Calculated properties

We ran HSEsol on a 2D sheet of SnHfSe$_4$ (-0.5% biaxial strain in its plane) and found that its electron work function is 6.2 eV.
When tetragonal TiZrN$_2$ [P4/mmm, No. 123] (at 6 GPa) is calculated with GGA-PBE, the frequency of the lowest Γ-point optical mode (negative values denote imaginary frequencies) is 222.9 cm-1.
When hexagonal NbTaC$_2$ [P$\bar{6}$, No. 174] (+3% biaxial strain in the (0001) plane, other dimensions held) is calculated with DFT-LDA, the mean nearest-neighbor separation is 2.170 Å, the shortest Nb–neighbor distance in the first coordination shell is 2.210 Å and the longest Nb–X distance (X = first-shell neighbor) is 2.241 Å.
We ran GGA-PBE on tetragonal VTaC$_2$ [P4/mmm, No. 123] and found that its DOS within ~0.2 eV of E$_F$ is 0.516 states/eV per atom, its mean carrier speed at the Fermi energy is 5.096 10⁵ m/s, its G$_{Hill}$ is 207.8 GPa, its E$_{VRH}$ is 508.8 GPa, its C$_{11}$ is 574.3 GPa and its C$_{12}$ is 217.5 GPa.
When monoclinic NiCo$_2$FeB$_4$ [Pm, No. 6] is calculated with DFT-LDA, the shortest Co–neighbor distance in the first coordination shell is 2.017 Å and the longest Co–X distance (X = first-shell neighbor) is 2.127 Å.
When calcite CaCO3 [R-3c] (at 4 GPa) is calculated with RPBE, the volume per atom is 12 Å3/atom. When CaCO3 (R-3c) at ambient pressure is measured, the volume is 12.23 Å³/atom (298 K, diffraction).
When orthorhombic GaIn$_2$Sb$_2$As [Imm2, No. 44] is calculated with PET-OMAD-S+D3(BJ) (machine-learned potential), the frequency of the lowest Γ-point optical mode (negative values denote imaginary frequencies) is 36.15 cm-1.
When fluorite-type CuAl$_2$ [Fm$\bar{3}$m, No. 225] (-1.5% biaxial strain in the (001) plane) is calculated with GGA-PBEsol, the frequency of the lowest Γ-point optical mode (negative values denote imaginary frequencies) is 270.6 cm-1.
We ran DFT-LDA on hexagonal ReWS$_2$Se$_2$ [P$\bar{6}$m2, No. 187] and found that its DOS within ~0.2 eV of E$_F$ is 0.499 states/eV per atom.
When TlNbSn2 [P63mc] is calculated with r²SCAN (remark: doubtful: it includes the strain energy of another functional's geometry), the ΔE$_f$ is 0.3 eV per atom.
We ran GW (G0W0@PBE) on orthorhombic In$_3$P$_2$As [Imm2, No. 44] and found that its calculated smallest valence-to-conduction band gap at the same k-point is 0.967 eV.
We ran PBE+D3(BJ) on Nb2Mo2SSe7 [P3m1] (+1% biaxial strain in the (0001) plane, other dimensions held) and found that its total energy per atom referenced to zero strain is 2.403 meV/atom and its avg. in-plane stress (+ = tension) is 2.062 GPa.
When rhombohedral SnZn$_2$GeO$_6$ [R3, No. 146] (-4.5% biaxial strain in the (0001) plane) is calculated with rigid-ion Morse (force field), the volume per atom is 10 Å3/atom.
When cubic RuSi$_2$ [Fm$\bar{3}$m, No. 225] (on the lattice of CoSi2) is calculated with r2SCAN+rVV10, the DOS within ~0.2 eV of E$_F$ is 0.541 states/eV per atom and the mean carrier speed at the Fermi energy is 7.074 10⁵ m/s.
We ran HSE06@PBE on Mo2S3Se [P3m1] (+1% uniaxial strain along [1-100], other dimensions held) and found that its calculated smallest valence-to-conduction band gap at the same k-point is 1.883 eV.
When rhombohedral nickel monoaluminide (NiAl) [R$\bar{3}$m, No. 166] (started as C2/m) is calculated with AM05, the transverse wave speed c$_T$ in a polycrystalline solid is 3.478 km s⁻¹ and the elastic-constant Debye temperature T$_D$ is 503.2 K.
When tetragonal TiZrBa$_2$O$_6$ [P4mm, No. 99] (on the lattice of Pb2ZrTiO6) is calculated with GGA-PBE, the calculated smallest valence-to-conduction band gap at the same k-point is 2.503 eV.
When hexagonal Ir$_3$CrB$_4$ [P6$_3$/m, No. 176] is calculated with GGA-PBE, the cell length a is 7.492 Å and the c is 3.450 Å.
We ran GGA-PBE on monoclinic aluminum orthotantalate (AlTaO$_4$) [C2/m, No. 12] and found that its orientationally averaged effective hole mass (harmonic average) is 2.683 m0.
When hcp cobalt metal is calculated with r²SCAN, the magnetization M is 1.8 Bohr magnetons per atom. Experiment gives it a saturation moment per atom of 1.7 μB (0 K).
When Ni2 O4 Pd1 Pt1 [C2/m, no. 12] (+2.4% biaxial strain in the (100) plane) is calculated with GGA-PBEsol, the DOS within ~0.2 eV of E$_F$ is 0.686 states/eV per atom.
We ran GGA-PBE on a sheet of V2O5 (-1.5% uniaxial strain along a shortest lattice vector) and found that its calculated band-gap energy is 2.2 eV.
We ran DFT-LDA on Sc2CO [P-6m2] and found that its volume per atom is 13 Å3/atom.
When tetragonal TaNb [P4/mmm, No. 123] is calculated with SCAN, the volume per atom is 18 Å3/atom.
We ran GGA-PBEsol on RuCuAg [I4mm] (+1.5% biaxial strain in the (110) plane) and found that its calculated band-gap energy is 0.0 eV.
We ran DFT-LDA on trigonal PdRb$_2$C$_2$ [P$\bar{3}$m1, No. 164] (on the lattice of K2PdC2) and found that its static ε$_r$ is 10.
We ran SevenNet-l3i5 (machine-learned potential) on tetragonal Zn$_2$HfBa [P4/mmm, No. 123] (remark: doubtful: it relaxed to a cell whose proportions differ from the given one's by over 8%) and found that its ΔE$_f$ is 0.0 eV per atom.
We ran GFN1-xTB (tight binding) on orthorhombic Ag$_5$Cl$_3$I$_2$ [Immm, No. 71] (+2% biaxial strain in the (001) plane) and found that its volume per atom is 25 Å3/atom.
We ran PBE0 on monoclinic LuYLa$_2$O$_6$ [Pm, No. 6] and found that its calculated band-gap energy is 6.3 eV.
When trigonal Mo$_2$S$_2$SeTe [P3m1, No. 156] is calculated with r²SCAN (remark: doubtful: it includes the strain energy of another functional's geometry), the ΔE$_f$ is -0.7 eV per atom.
We ran revTPSS on trigonal CdY$_2$Se$_4$ [P3m1, No. 156] (at 1.5 GPa) and found that its effective mass of electrons is 0.77 m0.
We ran PET-OMat-S (machine-learned potential) on rhombohedral HgMnSSe [R3m, No. 160] (remark: not the ground state) and found that its volume per atom is 26 Å3/atom.